{"formula": "zincblende MnTe", "xc": "the relaxation of a second structure type (r2SCAN)", "theoretical change of the functional's gap to the rock-salt form [eV]": -1.42, "change of volume to the rock-salt form [%]": -21.2}
{"formula": "Na₉Li₄Fe₃Zr₃Ti₅O₂₇", "sg": "P1, no. 1", "xc": "r2SCAN meta-GGA", "largest atomic moment [μB]": 3.54, "magnetisation [T]": 0.00, "lead of parallel spins over the best other order [meV per magnetic atom]": -407}
{"formula": "Ba6Tc5O18", "sg": "R-3m", "xc": "DFT (PBEsol)", "volume [Å³/atom]": 13.1}
{"formula": "Mg₁₉SiN₁₀S₂", "sg": "P6₃/mmc, no. 194", "xc": "diffusion Monte Carlo on cohesion (with LDA's fixed nodes)", "cohesive energy by diffusion Monte Carlo [eV per atom]": 3.57}
{"formula": "Rh-Ir-Al compound RhIrAl₂", "sg": "P4/mmm, no. 123", "xc": "derived from r2SCAN and from the RPA on formation and cohesion (on r2SCAN's orbitals)", "heat of formation per volume by the RPA [kJ/cm³]": 12.71}
{"formula": "BiCd₂AuS₄ (bismuth cadmium gold sulfide)", "sg": "Cmmm, no. 65", "xc": "HSE06 hybrid DFT", "theoretical band gap [eV]": 0.00}
{"formula": "CuGeC", "sg": "P3̄m1, no. 164", "xc": "r2SCAN meta-GGA", "volume [Å³/atom]": 13.7}
{"formula": "LaIrS₃ (lanthanum iridium sulfide)", "sg": "Pnma, no. 62", "xc": "G0W0 with spin-orbit coupling", "theoretical band gap [eV]": 1.52}
{"formula": "Cs₂V₂Te₂S", "sg": "Cmmm, no. 65", "xc": "r2SCAN+rVV10", "density [g/cm³]": 5.04, "energy above competing phases [meV/atom]": 86, "cohesive energy [eV/atom]": 3.79}
{"formula": "Cr₂RuSb₆ (chromium ruthenium antimonide)", "sg": "Pmn2₁, no. 31", "xc": "r2SCAN+rVV10", "largest atomic moment [μB]": 3.01, "magnetisation [T]": 0.00, "size of the spin polarisation at Fermi level [%]": 0.00, "lead of parallel spins over the best other order [meV per magnetic atom]": -102}
{"formula": "BaMnF₆ (barium manganese fluoride)", "sg": "R3̄m, no. 166", "xc": "r2SCAN+U", "gain of a spin spiral over the lowest collinear order [meV per magnetic atom]": 0.0, "angle from collinear of the spiral's nearest spins that turn [°]": 0.00, "twist of the spin spiral [° per nm]": 0}
{"formula": "NaBaOsReO₆", "sg": "F4̄3m, no. 216", "xc": "HSE06 hybrid DFT", "Young's modulus in HSE06 [GPa]": 268, "shear modulus in HSE06 [GPa]": 104, "bulk modulus [GPa]": 210}
{"formula": "LaPt", "sg": "Cmcm", "xc": "r2SCAN meta-GGA", "formation energy [eV/atom]": -1.27, "experimental value": "formation enthalpy -199 kJ/mol (298 K, high temperature calorimetry)"}
{"formula": "Ca₃Lu₂CrFe₄C₁₀", "sg": "Amm2, no. 38", "case": "double counting: fixed, bands: r2scan, kelvin: 600", "xc": "r2SCAN+DMFT at 600 K with a fixed double counting", "magnetic ions' share of the states at the poorer edge of the gap by DMFT, taken as 0 if there is no gap or a wide band sets it [%]": 0.00}
{"formula": "LiFeAsO₄", "sg": "Pc, no. 7", "xc": "r2SCAN+U", "density [g/cm³]": 3.66}
{"formula": "Ba₂MgIrO₆ (barium magnesium iridium oxide)", "sg": "P6₃mc, no. 186", "xc": "HSE06 hybrid DFT", "theoretical least direct gap [eV]": 2.04}
{"formula": "MoRe2Os5C2", "sg": "P-6m2", "xc": "r2SCAN meta-GGA", "net magnetic moment [μB/atom]": 0.00}
{"formula": "Ti₁₀FeSb₅ (titanium iron antimonide)", "sg": "I422, no. 97", "xc": "r2SCAN meta-GGA", "density [g/cm³]": 6.62, "energy above competing phases [meV/atom]": -6, "cohesive energy [eV/atom]": 4.54, "states at Fermi level [per eV per atom]": 0.74}
{"formula": "Fe7Co3Al10", "sg": "P2/m", "case": "(30-2) surface", "xc": "r2SCAN meta-GGA", "work function [eV]": 4.73}
{"formula": "Co-Ga compound Co₂Ga₃", "sg": "P3̄m1, no. 164", "case": "(011̄1) surface", "xc": "r2SCAN meta-GGA", "surface energy [J/m2]": 1.41}
{"formula": "GaNbMoO₇ (gallium niobium molybdenum oxide)", "sg": "Cm, no. 8", "xc": "r2SCAN+rVV10", "density [g/cm³]": 4.77, "energy above competing phases [meV/atom]": 147, "cohesive energy [eV/atom]": 5.84}
{"formula": "Ni2P2O6·10H2O", "sg": "Cm", "xc": "HSE06 hybrid DFT", "theoretical least direct gap [eV]": 5.32}
{"formula": "Y5Mo2O12", "sg": "C2/m", "xc": "r2SCAN+rVV10", "remark": "the magnetic order is undecided", "largest atomic moment [μB]": 0.20, "magnetisation [T]": 0.05, "lead of parallel spins over the best other order [meV per magnetic atom]": 0.0}
{"formula": "Fe-Pt-Cu compound FePt₆Cu", "sg": "Fm3̄m, no. 225", "case": "double counting: fixed, bands: r2scan, kelvin: 600", "xc": "r2SCAN+DMFT at 600 K with a fixed double counting, paramagnetic", "paramagnet's gap by DMFT [eV]": 0.0, "paramagnet's largest lasting local moment along one axis by DMFT [μB]": 2.81, "largest instantaneous local moment along one axis by DMFT [μB]": 2.99}
{"formula": "CrO₂ (chromium oxide)", "sg": "Pbcn, no. 60", "xc": "r2SCAN+U", "volume [Å³/atom]": 9.4, "experimental value": "CrO2 (P42/mnm): volume 9.50 Å³/atom (diffraction)"}
{"formula": "Ti₃AuSb₅ (titanium gold antimonide)", "sg": "P4/mmm, no. 123", "xc": "r2SCAN+rVV10", "formation energy [eV/atom]": -0.17}
{"formula": "Si₂O₃NH", "sg": "P3₁, no. 144", "xc": "r2SCAN+rVV10", "shear modulus [GPa]": 45, "Young's modulus [GPa]": 103}
{"formula": "PbCd₃O₂(OH)₄F₂", "sg": "P2/m, no. 10", "xc": "r2SCAN+rVV10", "net magnetic moment [μB/atom]": 0.00}
{"formula": "Ga₂V₃S₆ (gallium vanadium sulfide)", "sg": "P3̄, no. 147", "xc": "r2SCAN+rVV10", "volume [Å³/atom]": 17.0}
{"formula": "AlHfO₂(BO₃)", "sg": "P1̄, no. 2", "xc": "r2SCAN meta-GGA", "theoretical band gap [eV]": 4.74}
{"formula": "HfCO₄", "sg": "P1, no. 1", "xc": "r2SCAN+rVV10", "density [g/cm³]": 5.63, "energy above competing phases [meV/atom]": 41, "cohesive energy [eV/atom]": 6.88}
{"formula": "ZrO(NO₃)₂", "sg": "P2₁, no. 4", "xc": "r2SCAN+rVV10", "density [g/cm³]": 2.80, "energy above competing phases [meV/atom]": 39, "cohesive energy [eV/atom]": 4.83}